DFT results

vdW-DF2 predicts that Ni2AuCuIn8 (P422) has a calculated Eg of 0.00 eV.
HSE06 predicts that Sr₂HfZrP₄ (P1̄) has a calculated Eg of 0.00 eV.
HSE06 predicts that CaReF₆ (R3̄) ([0001] axis strained uniaxially by -1.6%) (remark: doubtful: the cell may not be fully relaxed) has a calculated Eg of 4.05 eV.
LDA predicts that Na₃VTe₄ (R3m) (pressure: 1.5 GPa) has a calculated Eg of 0.00 eV.
SOGGA predicts that V₄InAlC₂ (P6̄m2) has a calculated Eg of 0.00 eV.
HSEsol predicts that Al₂InGa₅As₇Sb (Pm) ([001] axis strained uniaxially by -1%) has a calculated Eg of 0.40 eV.
LDA predicts that CdI2-type ytterbium diiodide (P3̄m1) has a calculated Eg of 0.79 eV.
r²SCAN predicts that Rb₂KNb₃O₉ (P3m1) (pressure: 6 GPa) has a calculated Eg of 2.60 eV.
LDA predicts that Ge2Bi2S5 (P-3m1) (P-3m1 order with 29% unlike pairs) has a calculated Eg of 0.52 eV.
HSE06+D3 predicts that triclinic rubrene (C₄₂H₂₈) (P1̄) has a calculated Eg of 1.93 eV. Experimentally, it has an optical gap of 2.38 eV (20 K, transmission EELS).
LDA (VWN) gives B2 CuTi (Pm-3m) a calculated Eg of 0.00 eV.
r²SCAN+SOC gives Mo₄AlSn (I422) a calculated Eg of 0.00 eV.